DFT results

When Ba4Sn (I4/m, tetragonal) is calculated with GGA-PBEsol, the DOS near E_F (about ±0.2 eV) is 0.969 states/eV per atom, the G_Hill is 7.96 GPa, the Young's modulus (Voigt–Reuss–Hill average) is 19.46 GPa, the elastic stiffness constant C11 is 14.98 GPa, the elastic stiffness constant C12 is 5.86 GPa and the elastic stiffness constant C13 is 10.13 GPa.

We ran vdW-DF-C09 on Al5Cu3NiRu (P4mm, tetragonal) and found that its DOS near E_F (about ±0.2 eV) is 0.221 states/eV per atom.

We ran GGA-PBEsol on Ba2CaO6Ta (C2/m, monoclinic) ((001) in-plane biaxial strain of +0.5%) and found that its DOS near E_F (about ±0.2 eV) is 0.973 states/eV per atom, its total energy per atom referenced to zero strain is 0.319 meV per atom and its average in-plane normal stress (+ tensile, − compressive) is 0.803 GPa.

When GaHf4In (C2/m, monoclinic) (in the unit cell of Ti4InGa) is calculated with r²SCAN, the DOS near E_F (about ±0.2 eV) is 0.461 states/eV per atom.

We ran OFR2 on Co7Zr (Fm-3m, cubic) and found that its DOS near E_F (about ±0.2 eV) is 1.037 states/eV per atom, its spin polarisation of the electronic states near the Fermi level is -63.10 % and its max. atomic spin moment m_s is 1.889 μB.

When Ag4Au5Mn (P2/m, monoclinic) is calculated with r²SCAN (remark: not the ground state), the DOS near E_F (about ±0.2 eV) is 0.278 states/eV per atom, the spin polarisation of the electronic states near the Fermi level is -13.55 % and the max. atomic spin moment m_s is 4.340 μB.

We ran GGA-PBEsol on Fe2Ni3Pt2 (Cmmm, orthorhombic) and found that its DOS near E_F (about ±0.2 eV) is 1.142 states/eV per atom, its spin polarisation of the electronic states near the Fermi level is -51.70 % and its max. atomic spin moment m_s is 2.618 μB.

We ran LDA on MnNi5 (Cmmm, orthorhombic) and found that its DOS near E_F (about ±0.2 eV) is 1.364 states/eV per atom, its spin polarisation of the electronic states near the Fermi level is -9.28 % and its max. atomic spin moment m_s is 2.789 μB.

We ran WC on Al4CoIr2 (P4/mmm, tetragonal) (in the unit cell of Cu2CoAl4) and found that its DOS near E_F (about ±0.2 eV) is 0.436 states/eV per atom, its spin polarisation of the electronic states near the Fermi level is 13.11 % and its max. atomic spin moment m_s is 0.253 μB.

When FeGe2 (I4/mcm) (+1.5% uniaxial strain along [001]) is calculated with GGA-PBEsol, the DOS near E_F (about ±0.2 eV) is 0.538 states/eV per atom, the spin polarisation of the electronic states near the Fermi level is -28.20 %, the max. atomic spin moment m_s is 1.162 μB, the total energy per atom referenced to zero strain is 2.509 meV per atom and the uniaxial stress σ (positive in tension) is 3.782 GPa. In experiments on unstrained FeGe2 (I4/mcm), the ordered moment is 1.2 μB (for Fe).

When delta′-Ti2N (I41/amd) (+2.4% uniaxial strain along [001], other dimensions held) is calculated with LDA, the DOS near E_F (about ±0.2 eV) is 0.420 states/eV per atom.

When Hf2S (P63/mmc, hexagonal) (-2.4% strain applied along the [1-100] axis) is calculated with WC (remark: doubtful), the DOS near E_F (about ±0.2 eV) is 0.524 states/eV per atom.

When AgNiRhW (P4mm, tetragonal) is calculated with HSE, the DOS near E_F (about ±0.2 eV) is 0.765 states/eV per atom and the mean magnitude of the group velocity on the Fermi surface is 4.132 10⁵ m/s.

We ran HSE on As2Mo (C2/m, monoclinic) ((001) in-plane biaxial strain of +1.2%) and found that its DOS near E_F (about ±0.2 eV) is 0.231 states/eV per atom.

We ran LDA on a free-standing 2D crystal of S2Se2SnZr (under an in-plane biaxial strain of +1%) and found that its DOS near E_F (about ±0.2 eV) is 0.155 states/eV per atom.

When Cd2RuZr6 (P-62m, hexagonal) is calculated with GGA-PBEsol, the DOS near E_F (about ±0.2 eV) is 1.115 states/eV per atom, the G_Hill is 33.15 GPa, the Young's modulus (Voigt–Reuss–Hill average) is 89.81 GPa, the elastic stiffness constant C11 is 151.7 GPa, the elastic stiffness constant C12 is 88.45 GPa and the elastic stiffness constant C13 is 80.01 GPa.

We ran MS1 on Ga2Mg6Ni (P-62m, hexagonal) (remark: doubtful) and found that its DOS near E_F (about ±0.2 eV) is 0.356 states/eV per atom.

We ran optB88-vdW+SOC on CoLaZn3 (Pm-3m, cubic) and found that its DOS near E_F (about ±0.2 eV) is 0.793 states/eV per atom and its max. atomic spin moment m_s is 0.017 μB.

We ran LDA on Sr3Zn (P4/mmm, tetragonal) ((001) in-plane biaxial strain of +3%) and found that its DOS near E_F (about ±0.2 eV) is 0.732 states/eV per atom, its mean magnitude of the group velocity on the Fermi surface is 4.013 10⁵ m/s, its total energy per atom referenced to zero strain is 7.564 meV per atom and its average in-plane normal stress (+ tensile, − compressive) is 1.141 GPa.

When Ag3Ta (I4/mmm, tetragonal) (in the unit cell of TaPd3) is calculated with r²SCAN+SOC, the DOS near E_F (about ±0.2 eV) is 0.646 states/eV per atom and the mean magnitude of the group velocity on the Fermi surface is 3.500 10⁵ m/s.

When La2Pt3RhSn4 (P-4m2, tetragonal) is calculated with r²SCAN+rVV10 (remark: doubtful), the DOS near E_F (about ±0.2 eV) is 0.576 states/eV per atom.

We ran LDA on Ti6ZnGa (Pm-3) and found that its DOS near E_F (about ±0.2 eV) is 0.847 states/eV per atom.

When Pd2W3 (I4/mmm, tetragonal) (under biaxial strain of +3% in the (110) plane, other dimensions fixed) is calculated with TM, the DOS near E_F (about ±0.2 eV) is 0.781 states/eV per atom.

When gamma-Ni is calculated with LDA, the DOS near E_F (about ±0.2 eV) is 1.759 states/eV per atom, the mean magnitude of the group velocity on the Fermi surface is 2.722 10⁵ m/s, the spin polarisation of the electronic states near the Fermi level is -79.04 % and the max. atomic spin moment m_s is 0.603 μB. In the lab, it shows an ordered moment of 0.62 μB (for Ni, neutron scattering).